First-principles data

compound	space group	case	expt.	theory	result
SnPbSi6C4Ge4	Amm2	-	-	PET-OMAD-S (machine-learned potential)	formation energy from the elements 0.34 eV atom⁻¹
Mg3CdZn2S6 (magnesium cadmium zinc sulfide)	Cm	-	-	PBEsol	calculated VBM–CBM gap 2.35 eV
AgAuS (silver gold sulfide)	P1	ordered P1 structure with 62% unlike-atom pairs	-	optB88-vdW	CBM effective mass 0.29 m₀
intermetallic RhCo4Ni	P3m1	-	-	MACE-MPA-0 (machine-learned potential)	elastic constant C44 78.43 GPa; ν (Hill average) 0.293; longitudinal acoustic velocity (polycrystalline average) 5.949 km s⁻¹; S-wave velocity of the polycrystalline material 3.218 km s⁻¹; Debye temperature ΘD from the average sound velocity 471.0 K
Sn4Ge7C5	Pm	-	-	SOGGA	mean density of states in a window of roughly ±0.4 eV centred on EF 0.273 states/eV per atom
TiCrP (titanium chromium phosphide)	P-62m	under biaxial strain of +2.4% in the (0001) plane	-	r²SCAN	ε⊥ (normal to the (0001) plane) -1.749 %
CaPbTl2Se2Br2	R3m	-	-	r2SCAN+rVV10	volume per atom 31.7 Å³/atom
AgInTeS	I2_12_12_1	-1% [100] uniaxial strain	-	r²SCAN	volume per atom 28.9 Å³/atom
Cs3SO4H	P-43m	+1% [111] uniaxial strain	-	TASK	directionally averaged hole effective mass (harmonic mean) 0.709 m₀
C7H4BrNO	P2_1	1 GPa	C7H4BrNO (P21) at ambient pressure: volume = 11.71 Å³/atom (100 K, diffraction)	r2SCAN+D3(BJ)-ATM	volume per atom 10.8 Å³/atom
Pb6SSe4Te	P3m1	under biaxial strain of -1.2% in the (0001) plane	-	r²SCAN	calculated smallest direct gap 0.703 eV
Li2BeSiTe4	P1	+4.5% biaxial strain in the (001) plane, other dimensions held	-	PBEsol	average distance from each atom to its closest neighbor 2.481 Å; shortest Be–neighbor distance in the first coordination shell 2.269 Å; longest Be bond length in the first coordination shell 2.467 Å
CHN5O3	Cc	-	-	rVV10	formation energy from the elements 0.07 eV atom⁻¹
HfSe3 (hafnium selenide)	P2_1/m	-0.75% [010] uniaxial strain	-	rev-vdW-DF2	mean density of states in a window of roughly ±0.2 eV centred on EF 0.137 states/eV per atom; elastic strain energy 0.624 meV/atom; uniaxial stress σ (positive in tension) -0.894 GPa
wurtzite CdSe	-	-	shear modulus = 15 GPa (polycrystal, 298 K), Young's modulus = 42 GPa, Poisson's ratio = 0.37, longitudinal speed of sound = 3.68 km/s (polycrystal, 295 K, ultrasonic pulse-echo), transverse speed of sound = 1.54 km/s (300 K)	LDA	polycrystalline shear modulus in the Voigt-Reuss-Hill approximation 15.12 GPa; Young's modulus E in the Hill approximation 41.74 GPa; ν (Hill average) 0.380; longitudinal acoustic velocity (polycrystalline average) 3.699 km s⁻¹; S-wave velocity of the polycrystalline material 1.625 km s⁻¹
Ir7In	Fm-3m	-	-	PBEsol	volume per atom 14.6 Å³/atom
CsPbI3 (cesium lead iodide)	Cmcm	-	-	B1WC	calculated smallest direct gap 3.241 eV
SnGeO4	I-4m2	-	-	evGW0@r2SCAN	calculated smallest direct gap 4.591 eV
intermetallic TiAg4Cu5	P3m1	-	-	EAM (force field)	polycrystalline shear modulus in the Voigt-Reuss-Hill approximation 31.08 GPa; Young's modulus E in the Hill approximation 85.26 GPa; elastic constant C11 151.7 GPa; elastic constant C12 100.2 GPa; elastic constant C13 77.40 GPa; elastic constant C33 183.9 GPa
Mo2Al3	I4/mmm	at 6 GPa	-	HSE06	volume per atom 14.7 Å³/atom
hcp Cu	P6_3/mmc	-	Cu (Fm-3m): Poisson's ratio = 0.36 (commercially pure), transverse speed of sound = 2.27 km/s (298 K); Cu (fcc, Fm-3m): longitudinal speed of sound = 4760 m/s	LDA	elastic constant C13 123.6 GPa; elastic constant C33 357.8 GPa; elastic constant C44 58.38 GPa; ν (Hill average) 0.345; longitudinal acoustic velocity (polycrystalline average) 5.457 km s⁻¹; S-wave velocity of the polycrystalline material 2.655 km s⁻¹
Mg3CdZn3O7	R3m	+2.4% biaxial strain in the (0001) plane, other dimensions held	-	r²SCAN	average distance from each atom to its closest neighbor 2.002 Å; shortest O–neighbor distance in the first coordination shell 1.969 Å; longest O bond length in the first coordination shell 2.243 Å
Sb2InSn	P4/mmm	-1% biaxial strain in the (001) plane	-	r²SCAN	volume per atom 28.0 Å³/atom
CuWSe4 (copper tungsten selenide)	P2/c	-	-	PBEsol	formation energy from the elements -0.12 eV atom⁻¹